{"compound": "witherite (BaCO3)", "space_group": "Pnma", "method": "r2SCAN", "cell parameter a [angstrom]": 6.396, "cell parameter along the b axis [angstrom]": 5.332, "c [angstrom]": 8.948, "expt.": "a = 5.31 Å (oP20, on the paper's own axes)"}
{"compound": "CaAlSiN3", "space_group": "#9", "method": "B3LYP", "calculated bandgap [eV]": 5.14, "expt.": "CaAlSiN3 (Cmc21): optical gap = 5.3 eV (powder, absorption edge, approximate, diffuse reflection)"}
{"compound": "CrF2", "space_group": "P21/c", "method": "AM05", "spin moment at the Cr site [μ_B]": 3.03, "expt.": "ordered moment = 4 μB (distorted rutile, for Cr)"}
{"compound": "Pd2MnSn", "space_group": "Fm-3m", "method": "r2SCAN0", "magnetic moment per atom [μB per atom]": 1.17, "expt.": "saturation moment per atom = 1.06 μB (L2_1)"}
{"compound": "SrB4O7", "space_group": "#31", "method": "revTPSS", "average volume per atom [A^3/atom]": 8.4, "expt.": "volume = 8.37 Å³/atom (diffraction)"}
{"compound": "Ba3Ta2Se9", "space_group": "P21/c", "system": "on the r2SCAN+rVV10 structure", "method": "PBEsol with its own U and V", "calculated bandgap [eV]": 1.55, "expt.": "band gap = 1.6 eV (monoclinic Ba3TM2Se9 type, powder, 298 K, UV-vis diffuse reflectance)"}
{"compound": "C-type Lu2O3", "method": "rVV10", "average volume per atom [A^3/atom]": 14.4, "expt.": "volume = 14.04 Å³/atom (diffraction)"}
{"compound": "cubic BaZrO3", "space_group": "#221", "method": "r2SCAN+rVV10", "calculated bandgap [eV]": 3.74, "expt.": "band gap = 5.0 eV (perovskite, powder, optical spectroscopy)"}
{"compound": "γ-CuBr", "method": "HSEsol", "remark": "of the electrons alone, at long wavelengths", "index of refraction (n)": 2.09, "Δn": 0.000, "expt.": "refractive index = 2.16 (zincblende, single crystal, at 535 nm, 298 K)"}
{"compound": "RbPSe6", "space_group": "#29", "method": "PBE0", "average volume per atom [A^3/atom]": 31.7, "expt.": "volume = 28.92 Å³/atom (293 K, diffraction)"}
{"compound": "KSb5S8", "space_group": "#7", "method": "PBE", "average volume per atom [A^3/atom]": 28.1}
{"compound": "LiI", "space_group": "#225", "method": "rev-vdW-DF2", "calculated bandgap [eV]": 4.34, "expt.": "band gap = 6.1 eV (NaCl structure)"}
{"compound": "LiClO4", "space_group": "#62", "method": "rev-vdW-DF2", "average volume per atom [A^3/atom]": 11.9, "expt.": "volume = 11.91 Å³/atom (173 K, diffraction)"}
{"compound": "O'3-NaNiO2", "method": "rVV10", "average volume per atom [A^3/atom]": 10.2, "expt.": "volume = 9.98 Å³/atom (diffraction)"}
{"compound": "B1 TaC", "method": "revTPSS", "average volume per atom [A^3/atom]": 11.0, "expt.": "volume = 11.04 Å³/atom (diffraction)"}
{"compound": "Cs3Bi2Br9", "space_group": "#164", "method": "r2SCAN", "average volume per atom [A^3/atom]": 39.7, "expt.": "volume = 38.79 Å³/atom (diffraction)"}